Formula & Symmetry & Case & Method & Mean atomic volume [Å3/atom] & measured \\
\hline
NaCl-type KH & - & - & r2SCAN meta-GGA & 22.2 & volume 23.15 Å³/atom (diffraction) \\
InAlP2 & P3m1 & - & PET-OMAD-S (machine-learned potential) & 22.8 & - \\
ordered GaP0.5As0.5 & P3m1 & - & DFT (PBE) & 22.6 & - \\
SnP3 & R-3m & - & WC & 20.5 & volume 20.65 Å³/atom (diffraction) \\
zinc-blende BeS & F-43m & +1.6% axial strain in the [111] direction & r2SCAN meta-GGA & 14.6 & - \\
ordered Mg0.5Zn0.5Se & P-4m2 & - & DFT (PBE) & 25.2 & - \\
zinc-blende AlAs & F-43m & - & DFT (PBE) & 23.6 & volume 22.67 Å³/atom (diffraction) \\
AlHfCN & R3m & - & MACE-MPA-0 (machine-learned potential) & 10.8 & - \\
CdIn & Fd-3m & - & DFT (PBEsol) & 23.8 & - \\
CsCl-type ScAg & - & P = 5 GPa & r2SCAN meta-GGA & 18.9 & ScAg (Pm-3m) at ambient pressure: volume 19.86 Å³/atom (diffraction) \\
antiperovskite La3InN & Pm-3m & - & TPSS & 26.8 & volume 26.96 Å³/atom (diffraction) \\
CaC2-I & I4/mmm & P = 20 GPa & RPBE & 13.2 & CaC2 (P-1) at ambient pressure: volume 16.32 Å³/atom (diffraction) \\
omeiite (OsAs2) & - & - & PW91 & 17.4 & volume 16.66 Å³/atom (298 K, diffraction) \\
white tin (Sn) & - & P = 3 GPa & GFN1-xTB (tight binding) & 21.7 & Sn (I41/amd) at ambient pressure: volume 27.06 Å³/atom (298 K, diffraction) \\
Nb3Mo & Fm-3m & - & PET-OMAD-S (machine-learned potential) & 16.9 & - \\
Ga3As2Sb & I-4m2 & - & DFT (PBEsol) & 24.6 & - \\
4H-Ge & - & - & DFT (PBEsol) & 22.8 & Ge (Fd-3m): volume 22.64 Å³/atom (298 K, diffraction) \\
2H-CuAlO2 & P63/mmc & - & AM05 & 10.0 & volume 9.99 Å³/atom (diffraction) \\
wurtzite CdS & P63mc & P = 2 GPa & Stillinger-Weber (force field) & 24.1 & CdS (P63mc) at ambient pressure: volume 25.12 Å³/atom (diffraction) \\
HfZrTiN3 & I4mm & - & DFT (PBEsol) & 11.0 & - \\
CuAu-ordered In0.5Ga0.5P & P-4m2 & (001) plane strained biaxially by -1% & DFT-LDA & 22.1 & - \\
Cs3Bi & Fm-3m & - & SevenNet-0 (machine-learned potential) & 49.7 & - \\
HfNbN2 & P-6m2 & - & revPBE & 11.4 & - \\
TiAgIr2 & P4/mmm & - & PET-OMAD-S (machine-learned potential) & 14.6 & - \\
antifluorite Li2Te & - & +2.4% axial strain in the [111] direction & DFT (PBE) & 23.5 & unstrained Li2Te (Fm-3m): volume 22.93 Å³/atom (diffraction) \\
GaAlSb2 & P-4m2 & +0.75% biaxial strain in the (001) plane & DFT (PBEsol) & 29.2 & - \\
GaAl2P2As & I-4m2 & - & DFT-LDA & 20.6 & - \\
NaHF2 & R-3m & - & DFT (PBEsol) & 12.1 & volume 11.98 Å³/atom (diffraction) \\
wurtzite CdTe & P63mc & - & DFT (PBEsol) & 34.2 & CdTe (F-43m): volume 34.01 Å³/atom (diffraction) \\
3C-SiC & F-43m & (001) plane strained biaxially by +0.5% & PET-MAD-S 1.6 (machine-learned potential) & 10.4 & unstrained SiC (F-43m): volume 10.35 Å³/atom (diffraction) \\
B2NP & P3m1 & (0001) plane strained biaxially by +1.5% & PET-OMat-S (machine-learned potential) & 9.0 & - \\
CaCP2 & R-3m & - & PET-OMat-S (machine-learned potential) & 27.5 & - \\